Computed values

compound; symmetry; method; atomic volume [Å3/atom]; experimental value
CaMoO4; I41/amd; r2SCAN; 15; CaMoO4 (I41/a): volume = 12.98 Å³/atom (diffraction)